Q: What does r²SCAN give for tetragonal TiNbSb (I4/mmm, #139)?
A: The plasma frequency is 2.58 eV, the rms Fermi velocity is 2.91 ×10⁵ m/s, the resistivity times mean free path is 23.2 ×10⁻¹⁶ Ω m², the lowest plasma frequency is 1.72 eV, the highest plasma frequency is 2.92 eV and the resistivity times mean free path along best axis is 18.8 ×10⁻¹⁶ Ω m².

Q: What does r²SCAN give for monoclinic SrCa$_{3}$Zn (Cm, #8)?
A: The plasma frequency is 2.07 eV, the rms Fermi velocity is 3.05 ×10⁵ m/s, the resistivity times mean free path is 39.9 ×10⁻¹⁶ Ω m², the lowest plasma frequency is 1.59 eV, the highest plasma frequency is 2.41 eV and the resistivity times mean free path along best axis is 31.2 ×10⁻¹⁶ Ω m².

Task: estimate the r²SCAN result for tetragonal SrY$_{2}$In$_{2}$ (P4/mbm, #127).
Answer: plasma frequency 3.17 eV, rms Fermi velocity 3.88 ×10⁵ m/s, resistivity times mean free path 22.0 ×10⁻¹⁶ Ω m², lowest plasma frequency 2.34 eV, highest plasma frequency 4.38 eV and resistivity times mean free path along best axis 12.8 ×10⁻¹⁶ Ω m²

Q: What does r²SCAN give for orthorhombic Y$_{6}$Ag$_{5}$Al (Cmmm, #65)?
A: The plasma frequency is 3.11 eV, the rms Fermi velocity is 3.80 ×10⁵ m/s, the resistivity times mean free path is 20.7 ×10⁻¹⁶ Ω m², the lowest plasma frequency is 2.98 eV, the highest plasma frequency is 3.21 eV and the resistivity times mean free path along best axis is 19.4 ×10⁻¹⁶ Ω m².

Task: estimate the r²SCAN result for orthorhombic Ta$_{3}$Al (Cmcm, #63).
Answer: plasma frequency 2.89 eV, rms Fermi velocity 3.81 ×10⁵ m/s, resistivity times mean free path 23.4 ×10⁻¹⁶ Ω m², lowest plasma frequency 2.61 eV, highest plasma frequency 3.22 eV and resistivity times mean free path along best axis 19.6 ×10⁻¹⁶ Ω m²

Q: What does r²SCAN give for cubic TiCoRuSn (F$\bar{4}$3m, #216)?
A: The plasma frequency is 2.87 eV, the rms Fermi velocity is 3.50 ×10⁵ m/s and the resistivity times mean free path is 22.7 ×10⁻¹⁶ Ω m².

Task: estimate the r²SCAN result for monoclinic Zr$_{4}$InN (P2/m, #10).
Answer: plasma frequency 2.24 eV, rms Fermi velocity 2.62 ×10⁵ m/s, resistivity times mean free path 27.5 ×10⁻¹⁶ Ω m², lowest plasma frequency 1.81 eV, highest plasma frequency 2.72 eV and resistivity times mean free path along best axis 20.0 ×10⁻¹⁶ Ω m²

Task: estimate the r2SCAN+rVV10 result for C28H18Eu2N4O16S2 (P-1).
Answer: plasma frequency 0.23 eV, rms Fermi velocity 0.40 ×10⁵ m/s, resistivity times mean free path 452 ×10⁻¹⁶ Ω m², lowest plasma frequency 0.03 eV, highest plasma frequency 0.39 eV and resistivity times mean free path along best axis 156 ×10⁻¹⁶ Ω m²

Task: estimate the r²SCAN result for orthorhombic Ca$_{2}$Ni$_{2}$Ge$_{3}$ (Cmcm, #63).
Answer: plasma frequency 2.71 eV, rms Fermi velocity 3.32 ×10⁵ m/s, resistivity times mean free path 24.1 ×10⁻¹⁶ Ω m², lowest plasma frequency 2.00 eV, highest plasma frequency 3.26 eV and resistivity times mean free path along best axis 18.3 ×10⁻¹⁶ Ω m²

Task: estimate the r²SCAN result for cubic TiTaCrRh (F$\bar{4}$3m, #216).
Answer: plasma frequency 2.93 eV, rms Fermi velocity 4.15 ×10⁵ m/s and resistivity times mean free path 26.0 ×10⁻¹⁶ Ω m²

Task: estimate the r²SCAN result for YbNi4Tl (F-43m).
Answer: plasma frequency 3.10 eV, rms Fermi velocity 2.65 ×10⁵ m/s, resistivity times mean free path 14.1 ×10⁻¹⁶ Ω m² and spin polarisation of current -13 %

Task: estimate the r²SCAN result for monoclinic Ag$_{5}$Au$_{5}$Al$_{2}$ (C2/m, #12).
Answer: plasma frequency 6.70 eV, rms Fermi velocity 10.6 ×10⁵ m/s, resistivity times mean free path 12.0 ×10⁻¹⁶ Ω m², lowest plasma frequency 6.35 eV, highest plasma frequency 6.92 eV and resistivity times mean free path along best axis 11.3 ×10⁻¹⁶ Ω m²

Task: estimate the r²SCAN result for Y2Pt3Zn (P63/mmc).
Answer: plasma frequency 4.06 eV, rms Fermi velocity 5.21 ×10⁵ m/s, resistivity times mean free path 16.3 ×10⁻¹⁶ Ω m², lowest plasma frequency 3.26 eV, highest plasma frequency 5.30 eV and resistivity times mean free path along best axis 10.2 ×10⁻¹⁶ Ω m²

In the lab, LiFeAs (P4/nmm) shows a plasma energy of 1.02 eV (single crystal, in the basal plane, reflectivity).
Task: estimate the r²SCAN result for tetragonal LiFeAs (P4/nmm, #129).
Answer: plasma frequency 0.78 eV, rms Fermi velocity 2.14 ×10⁵ m/s, resistivity times mean free path 183 ×10⁻¹⁶ Ω m², lowest plasma frequency 0.59 eV, highest plasma frequency 0.86 eV and resistivity times mean free path along best axis 145 ×10⁻¹⁶ Ω m²

Q: What does r²SCAN give for orthorhombic Y$_{3}$Zn$_{4}$Ga$_{4}$ (Immm, #71)?
A: The plasma frequency is 4.16 eV, the rms Fermi velocity is 5.37 ×10⁵ m/s, the resistivity times mean free path is 16.3 ×10⁻¹⁶ Ω m², the lowest plasma frequency is 2.77 eV, the highest plasma frequency is 5.21 eV and the resistivity times mean free path along best axis is 9.95 ×10⁻¹⁶ Ω m².

Task: estimate the r²SCAN result for Zr2Cr4Ge3C3 (C2/c).
Answer: plasma frequency 2.15 eV, rms Fermi velocity 2.19 ×10⁵ m/s, resistivity times mean free path 25.2 ×10⁻¹⁶ Ω m², lowest plasma frequency 1.69 eV, highest plasma frequency 2.43 eV and resistivity times mean free path along best axis 20.9 ×10⁻¹⁶ Ω m²

Q: What does r²SCAN give for La6AgAl (I4/mmm)?
A: The plasma frequency is 2.97 eV, the rms Fermi velocity is 3.37 ×10⁵ m/s, the resistivity times mean free path is 20.1 ×10⁻¹⁶ Ω m², the lowest plasma frequency is 2.77 eV, the highest plasma frequency is 3.07 eV and the resistivity times mean free path along best axis is 18.3 ×10⁻¹⁶ Ω m².

Q: What does r²SCAN give for Hf3Pt12Ga (P4/mmm)?
A: The plasma frequency is 2.45 eV, the rms Fermi velocity is 3.56 ×10⁵ m/s, the resistivity times mean free path is 32.3 ×10⁻¹⁶ Ω m², the lowest plasma frequency is 2.14 eV, the highest plasma frequency is 2.60 eV and the resistivity times mean free path along best axis is 29.4 ×10⁻¹⁶ Ω m².

Q: What does r²SCAN give for monoclinic Zr$_{2}$AlSi (P2$_{1}$/m, #11)?
A: The plasma frequency is 3.52 eV, the rms Fermi velocity is 4.45 ×10⁵ m/s, the resistivity times mean free path is 18.2 ×10⁻¹⁶ Ω m², the lowest plasma frequency is 2.57 eV, the highest plasma frequency is 4.65 eV and the resistivity times mean free path along best axis is 10.4 ×10⁻¹⁶ Ω m².

Q: What does r²SCAN give for Mn2RhS4 (C2/m)?
A: The plasma frequency is 1.18 eV, the rms Fermi velocity is 2.31 ×10⁵ m/s, the resistivity times mean free path is 86.1 ×10⁻¹⁶ Ω m², the lowest plasma frequency is 0.99 eV, the highest plasma frequency is 1.31 eV and the resistivity times mean free path along best axis is 70.6 ×10⁻¹⁶ Ω m².

Task: estimate the r²SCAN result for TiNiRhSn (I-4m2).
Answer: plasma frequency 1.48 eV, rms Fermi velocity 2.65 ×10⁵ m/s, resistivity times mean free path 65.7 ×10⁻¹⁶ Ω m², lowest plasma frequency 1.10 eV, highest plasma frequency 2.03 eV and resistivity times mean free path along best axis 39.7 ×10⁻¹⁶ Ω m²

Task: estimate the r²SCAN result for Ba3Zn (Pnma).
Answer: plasma frequency 1.25 eV, rms Fermi velocity 1.77 ×10⁵ m/s, resistivity times mean free path 60.7 ×10⁻¹⁶ Ω m², lowest plasma frequency 1.19 eV, highest plasma frequency 1.31 eV and resistivity times mean free path along best axis 58.3 ×10⁻¹⁶ Ω m²

Task: estimate the r²SCAN result for orthorhombic LaPdAu (Cmcm, #63).
Answer: plasma frequency 3.51 eV, rms Fermi velocity 5.09 ×10⁵ m/s, resistivity times mean free path 21.0 ×10⁻¹⁶ Ω m², lowest plasma frequency 3.28 eV, highest plasma frequency 3.74 eV and resistivity times mean free path along best axis 18.1 ×10⁻¹⁶ Ω m²

Task: estimate the r2SCAN+rVV10 result for monoclinic Au$_{2}$P$_{2}$S$_{6}$ (C2/m, #12).
Answer: plasma frequency 0.83 eV, rms Fermi velocity 2.33 ×10⁵ m/s, resistivity times mean free path 207 ×10⁻¹⁶ Ω m², lowest plasma frequency 0.33 eV, highest plasma frequency 1.33 eV and resistivity times mean free path along best axis 95.8 ×10⁻¹⁶ Ω m²

Task: estimate the r²SCAN result for monoclinic PtCuZn$_{3}$ (C2/c, #15).
Answer: plasma frequency 6.84 eV, rms Fermi velocity 9.16 ×10⁵ m/s, resistivity times mean free path 10.4 ×10⁻¹⁶ Ω m², lowest plasma frequency 6.24 eV, highest plasma frequency 7.56 eV and resistivity times mean free path along best axis 8.65 ×10⁻¹⁶ Ω m²

Q: What does r2SCAN+rVV10 give for monoclinic BiMgAuTe$_{3}$ (P2$_{1}$/m, #11)?
A: The plasma frequency is 2.21 eV, the rms Fermi velocity is 4.67 ×10⁵ m/s, the resistivity times mean free path is 50.5 ×10⁻¹⁶ Ω m², the lowest plasma frequency is 0.99 eV, the highest plasma frequency is 2.62 eV and the resistivity times mean free path along best axis is 33.0 ×10⁻¹⁶ Ω m².

Q: What does r²SCAN give for tetragonal Y$_{2}$AgAu$_{3}$Ga$_{4}$ (P$\bar{4}$m2, #115)?
A: The plasma frequency is 5.49 eV, the rms Fermi velocity is 7.36 ×10⁵ m/s, the resistivity times mean free path is 12.6 ×10⁻¹⁶ Ω m², the lowest plasma frequency is 5.08 eV, the highest plasma frequency is 5.69 eV and the resistivity times mean free path along best axis is 11.5 ×10⁻¹⁶ Ω m².

Q: What does r²SCAN give for orthorhombic ZrCu$_{6}$Zn$_{6}$ (Immm, #71)?
A: The plasma frequency is 4.37 eV, the rms Fermi velocity is 4.83 ×10⁵ m/s, the resistivity times mean free path is 13.6 ×10⁻¹⁶ Ω m², the lowest plasma frequency is 4.12 eV, the highest plasma frequency is 4.79 eV and the resistivity times mean free path along best axis is 12.5 ×10⁻¹⁶ Ω m².

Task: estimate the r²SCAN result for tetragonal Zr$_{5}$PdZn$_{4}$ (P4/mmm, #123).
Answer: plasma frequency 2.49 eV, rms Fermi velocity 3.19 ×10⁵ m/s, resistivity times mean free path 28.0 ×10⁻¹⁶ Ω m², lowest plasma frequency 1.63 eV, highest plasma frequency 2.82 eV and resistivity times mean free path along best axis 22.6 ×10⁻¹⁶ Ω m²

Q: What does r²SCAN give for HfZrPd2 (P4/mmm)?
A: The plasma frequency is 6.45 eV, the rms Fermi velocity is 5.57 ×10⁵ m/s, the resistivity times mean free path is 6.77 ×10⁻¹⁶ Ω m², the lowest plasma frequency is 6.42 eV, the highest plasma frequency is 6.51 eV and the resistivity times mean free path along best axis is 6.67 ×10⁻¹⁶ Ω m².

Task: estimate the r²SCAN result for orthorhombic Y$_{6}$Ru$_{2}$Al (Immm, #71).
Answer: plasma frequency 1.51 eV, rms Fermi velocity 1.59 ×10⁵ m/s, resistivity times mean free path 38.0 ×10⁻¹⁶ Ω m², lowest plasma frequency 1.45 eV, highest plasma frequency 1.62 eV and resistivity times mean free path along best axis 33.5 ×10⁻¹⁶ Ω m²

Task: estimate the r²SCAN result for tetragonal TaNi$_{12}$Sn$_{3}$ (P4/mmm, #123).
Answer: plasma frequency 2.03 eV, rms Fermi velocity 3.01 ×10⁵ m/s, resistivity times mean free path 36.9 ×10⁻¹⁶ Ω m², lowest plasma frequency 1.24 eV, highest plasma frequency 2.32 eV and resistivity times mean free path along best axis 27.7 ×10⁻¹⁶ Ω m²